Simulation summary

compound  space group  case  method  volume [Å³ per atom]  observed
AlB5As6  Amm2  -  PBE+D3(BJ)  18.5  -
HgZn2O3  P3m1  -  MACE-MPA-0 (machine-learned potential)  14.2  -
lithium palladium oxide (Li$_{2}$PdO$_{2}$)  Immm  uniaxial strain ∥ [010]: -1.5%  GGA-PBEsol  10.1  unstrained Li2PdO2 (Immm): volume 10.41 Å³/atom (diffraction)
indium aluminum phosphide (InAl$_{2}$P$_{3}$)  P3m1  uniaxial strain ∥ [1-100]: +1%  MACE-MPA-0 (machine-learned potential)  22.6  -
Pb$_{2}$SiGeN$_{4}$  P3m1  -1% biaxial strain parallel to (0001)  r²SCAN+rVV10  15.5  -
SiSn  P6$_{3}$/mmc  -  PET-OMAD-S (machine-learned potential)  26.8  -
rock-salt titanium mononitride  -  -  rev-vdW-DF2  9.5  volume 9.49 Å³/atom (diffraction)
Ag6GaSb  Pmm2  -2.25% uniaxial strain along [100]  SevenNet-l3i5 (machine-learned potential)  18.9  -